Within r2SCAN+rVV10, ZrAs<sub>2</sub>O<sub>5</sub> (space group P-1) is found to have a crystallographic density D<sub>x</sub> of 5.05 g cm⁻³, a formation energy with respect to competing phases of -5 meV per atom and an E<sub>coh</sub> per atom of 5.54 eV/atom.
scandium trifluoride (space group P-62c) was studied in DFT-r2SCAN, where its mean atomic volume equals 17.6 Å^3/atom. Measurements on ScF3 (Pm-3m) find a volume of 16.15 Å³/atom (300 K, diffraction).
Within r2SCAN+U, AlVSiBO6 (space group P21/c) is found to have a B<sub>0</sub> of 204 GPa.
CeY2H6 (space group I4/mmm) was studied in DFT-r2SCAN, where its formation enthalpy equals -0.75 eV/atom.
manganese disulphide (space group R-3m) was studied in r2SCAN+rVV10, where its magnetic moment per atom equals 0.00 Bohr magnetons per atom.
KLi<sub>3</sub>Ti<sub>2</sub>F<sub>12</sub> (potassium lithium titanium fluoride) (space group P312) was studied in DFT-r2SCAN, where its mean atomic volume equals 32.1 Å^3/atom.
Within DFT-r2SCAN, Zr3Ti2Mn3 (space group Cm) is found to have a maximum local magnetic moment of 3.14 μ_B, a saturation magnetic polarisation J<sub>s</sub> of 0.05 T and a Fermi-level spin polarization magnitude of 1 %.
Co<sub>3</sub>Pt<sub>4</sub>Sb (cobalt platinum antimonide) (space group P4/mmm) was studied in r2SCAN with spin-orbit coupling, self-consistent, where its self-consistent r2SCAN magnetocrystalline anisotropy constant K equals -1.30 MJ/m³ and its E<sub>MCA</sub> per magnetic atom (self-consistent r2SCAN+SOC) equals -0.312 meV.
Within spin-polarised G₀W₀@HSE06, Cu2Ge3O8 (space group C2/m) is found to have an energy of the lowest unoccupied d state relative to the CBM (G0W0 on HSE06) of 0.00 eV.
Ga<sub>7</sub>C (gallium carbide) (space group P2/m) was studied in DFT-r2SCAN, where its mean atomic volume equals 18.9 Å^3/atom.
Within r2SCAN+rVV10, Co2NbTe6 (space group P63/mmc) is found to have a mean atomic volume of 24.0 Å^3/atom.
The (110) surface plane of Hg<sub>2</sub>AuGaTe<sub>4</sub> (mercury gold gallium telluride) (space group I-42m) was studied in r2SCAN+rVV10, where its surface formation energy equals 0.31 J/m^2.
Sn<sub>4</sub>Si (tin silicide) (space group P4<sub>1</sub>) was studied in DFT-r2SCAN, where its mean atomic volume equals 31.6 Å^3/atom.
Within DFT-r2SCAN, the (10-10) surface plane of SrSc<sub>12</sub>S<sub>19</sub> (strontium scandium sulfide) (space group P6<sub>3</sub>/mmc) is found to have a surface formation energy of 0.63 J/m^2.
a Sr<sub>2</sub>Sb<sub>2</sub>Te<sub>3</sub>(01-18) slab (space group R-3m) was studied in r2SCAN+rVV10, where its surface formation energy equals 0.41 J/m^2.
Within DFT-r2SCAN, Th2Fe3Pd15 (space group P4/mmm) is found to have a crystallographic density D<sub>x</sub> of 11.54 g cm⁻³, a formation energy with respect to competing phases of 30 meV per atom, an E<sub>coh</sub> per atom of 4.82 eV/atom and a density of states at the Fermi level of 0.36 per eV per atom.